Task: estimate the r2SCAN result for orthorhombic HfMn2Co3Sb3 in Imm2, #44.
Answer: volume 17.4 Å³ per atom

Q: What does r2SCAN give for tetragonal MgC2 (magnesium acetylide) in P42/mnm, #136?
A: The volume is 12.7 Å³ per atom.

Task: estimate the r2SCAN+rVV10 result for orthorhombic Rb3InAs2 in Ibam, #72.
Answer: volume 36.0 Å³ per atom

Task: estimate the r2SCAN+rVV10 result for monoclinic Ag2Mg2CdTe4 in C2/m, #12.
Answer: volume 27.2 Å³ per atom

Q: What does r2SCAN give for rhombohedral Li4C4Bi in R-3m, #166?
A: The volume is 15.0 Å³ per atom.

Q: What does r2SCAN give for rhombohedral Sc2Pt3Zn14 in R-3m, #166 (non-spin-polarized)?
A: The volume is 15.3 Å³ per atom.

Q: What does r2SCAN give for tetragonal LiNbN2 in I41/amd, #141?
A: The volume is 10.0 Å³ per atom.

Q: What does HSE06 give for monoclinic Ta2O5 (tantala) in C2, #5?
A: The volume is 13.8 Å³ per atom.
In experiments on Ta2O5 (Pmmm), the volume is 12.73 Å³/atom (diffraction).